1. CLu2N2O2 in P-3m1: r2SCAN meta-GGA cell volume per atom 13.1 A^3/atom
2. Hf3TiP4 in P3m1: r2SCAN meta-GGA cell volume per atom 17.3 A^3/atom
3. AgF5Mg2 in Cmcm, biaxial ε_∥ = -2%, (001) plane: GGA-PBEsol cell volume per atom 12.2 A^3/atom
4. Ag4Ba2GaIn3 in P-4m2, uniaxial strain ε = +1% along [110]: MACE-MPA-0 (machine-learned potential) cell volume per atom 27.3 A^3/atom
5. tetradymite-type Sb2SeTe2 in R-3m: rev-vdW-DF2 cell volume per atom 30.8 A^3/atom [measured: volume = 30.32 Å³/atom (302 K, diffraction)]
6. Co10CuFe in Cm: PET-OMat-S (machine-learned potential) cell volume per atom 10.9 A^3/atom
7. Ca6Cd2N in Fm-3m, biaxial ε_∥ = -1%, (111) plane: GGA-PBEsol cell volume per atom 27.2 A^3/atom
8. Ba3SrFe2Se9 in P3m1: PET-OMat-S (machine-learned potential) (remark: not the ground state) cell volume per atom 30.3 A^3/atom
9. MoNb2O6Ti in R3: GGA-PBEsol cell volume per atom 10.9 A^3/atom
10. Au4Ag2Cd3 in C2/m, -1.6% biaxial strain in the (010) plane: GGA-PBEsol cell volume per atom 17.8 A^3/atom
11. TaW3Se8 in Pmm2, +0.8% biaxial strain in the (010) plane: r2SCAN+D3(BJ) cell volume per atom 21.1 A^3/atom
12. BiSb3Y4 in Fmmm: r2SCAN meta-GGA cell volume per atom 30.4 A^3/atom
13. In3GaAs4 in Amm2, +1.5% biaxial strain in the (001) plane: PET-MAD-S 1.6 (machine-learned potential) cell volume per atom 28.8 A^3/atom
14. AlCo3Ni3Ru in R3m: SevenNet-0 (machine-learned potential) cell volume per atom 11.4 A^3/atom
15. Ag2SSeTl2 in Pmma: r2SCAN meta-GGA cell volume per atom 24.9 A^3/atom
16. CuGaMg2Se4 in C2: r2SCAN meta-GGA cell volume per atom 24.0 A^3/atom
17. MgVGaO4 in Imma: r2SCAN meta-GGA cell volume per atom 10.3 A^3/atom
18. HgS2Se2Zn3 in R3m, biaxial ε_∥ = +1%, (0001) plane: r2SCAN meta-GGA cell volume per atom 22.9 A^3/atom
19. BaF5Pd in Immm, biaxial ε_∥ = +0.5%, (001) plane: MACE-MPA-0 (machine-learned potential) cell volume per atom 20.0 A^3/atom
20. Mo4STe9V in Cm: rVV10 cell volume per atom 25.9 A^3/atom
21. O12RuSr8Ti in R-3: r2SCAN meta-GGA cell volume per atom 14.9 A^3/atom
22. AgAlCoTi in I-4m2: vdW-DF-cx cell volume per atom 14.4 A^3/atom
23. BiPTeZn in R-3m, biaxial ε_∥ = +0.5%, (0001) plane: rev-vdW-DF2 cell volume per atom 26.3 A^3/atom
24. AlFeLa2O6 in C2/m, biaxial ε_∥ = +1%, (001) plane: r2SCAN meta-GGA cell volume per atom 11.7 A^3/atom
25. CV2 in P-3m1, biaxial ε_∥ = -2%, (11-20) plane: GFN1-xTB (tight binding) cell volume per atom 10.6 A^3/atom [measured: unstrained CV2 (Pbcn): volume = 10.99 Å³/atom (diffraction)]
26. CaIr2Sn7 in I4/mmm: HSE12 cell volume per atom 23.1 A^3/atom
27. Ruddlesden-Popper Ba2O4Zr in I4/mmm, uniaxial strain ε = +3% along [001]: OFR2 cell volume per atom 16.9 A^3/atom [measured: unstrained Ba2O4Zr (I4/mmm): volume = 17.16 Å³/atom (diffraction)]
28. AlIr6Zr in P4/mmm, uniaxial strain ε = -1% along [001]: r2SCAN meta-GGA cell volume per atom 14.7 A^3/atom
29. LaPtGa2 in Cmmm, -3% biaxial strain in the (010) plane: rMS-RPBEl cell volume per atom 20.4 A^3/atom
30. AgCu2Sn4 in C2/m: PET-OMat-S (machine-learned potential) cell volume per atom 21.7 A^3/atom
31. FeMoTa2 in Fm-3m: GGA-PBEsol cell volume per atom 15.0 A^3/atom
32. AlCaGaSSe2Te in P1: GGA-PBEsol cell volume per atom 26.3 A^3/atom